Computed values

Q: What does LDA give for double perovskite MgLa₂GeO₆ (uniaxial strain ε = +1% along [11-20])?
A: The uniaxial stress (tension positive) is 2.190 GPa.

Q: What does GGA-PBEsol give for Hf₄C₃N in Cmmm?
A: The wavenumber of the lowest-lying optical phonon at the Brillouin zone centre (negative if imaginary) is 123.3 cm-1, the total EPC strength λ is 0.318 and the electron mean free path at 300 K is 13.40 nm.

Q: What does rigid-ion Morse (force field) give for rhombohedral BaTiO₃ (+0.8% biaxial strain parallel to (11-20)) (remark: doubtful)?
A: The cell volume per atom is 13 Å^3/atom.
As measured, unstrained BaTiO3 (R3m) has a volume of 12.84 Å³/atom (diffraction).

Task: estimate the r²SCAN result for Ti4Pt4Sn3Si in Pmm2 (remark: doubtful).
Answer: reciprocal of the direction-averaged inverse hole effective mass 0.700 mₑ

Task: estimate the r²SCAN result for rock-salt CaO in Fm-3m (+2% biaxial strain in the (110) plane, other dimensions held).
Answer: wavenumber of the lowest-lying optical phonon at the Brillouin zone centre (negative if imaginary) 245.2 cm-1

Q: What does GGA-PBEsol give for Li2ZnPbO4 in I-42m?
A: The calculated energy gap is 0.8 eV.

Q: What does BEEF-vdW give for antiperovskite Mn₃PtN (remark: not the ground state)?
A: The net magnetic moment μ is 2.0 Bohr magnetons per atom.

Task: estimate the r²SCAN result for Ti₂CoIn in F-43m (remark: doubtful).
Answer: cell volume per atom 16 Å^3/atom

Q: What does LDA give for CrMn₂Ni in Fm-3m (+1.2% biaxial strain parallel to (001)) (remark: doubtful)?
A: The net magnetic moment μ is 0.9 Bohr magnetons per atom.

Task: estimate the PET-OMAD-S (machine-learned potential) result for Mg₃Y₆Al₂In in Immm (+1.5% [010]/[001] shear strain).
Answer: wavenumber of the lowest-lying optical phonon at the Brillouin zone centre (negative if imaginary) 44.83 cm-1

Q: What does HSE give for Ca2La2Zn in Cmcm?
A: The calculated energy gap is 0.0 eV.

Q: What does PET-MAD-S 1.6 (machine-learned potential) give for Pb₃Se₂Te in C2/c?
A: The cell volume per atom is 31 Å^3/atom.

Task: estimate the MACE-MPA-0 (machine-learned potential) result for Cs₂SrCaBr₆ in Fm-3m.
Answer: G_VRH 9.04 GPa, polycrystalline Young's modulus (Hill) 23.39 GPa, C11 41.71 GPa, C12 7.44 GPa, C44 5.72 GPa and Hill-averaged Poisson ratio 0.293

Task: estimate the WC result for BeZnGe2As4 in I-4.
Answer: effective mass of electrons 0.20 mₑ

Q: What does HISS give for B2 VRu (uniaxial strain ε = +4.5% along [111])?
A: The calculated energy gap is 0.0 eV.
When unstrained VRu (CsCl type, Pm-3m) is measured, the band gap is 0 eV (a metal, no gap).

Task: estimate the PET-OMAD-S (machine-learned potential) result for LaCuO₃ in R-3c (-1% biaxial strain parallel to (10-10)).
Answer: E(ε) − E(0) 1.359 meV/atom and avg. in-plane stress (+ = tension) -1.676 GPa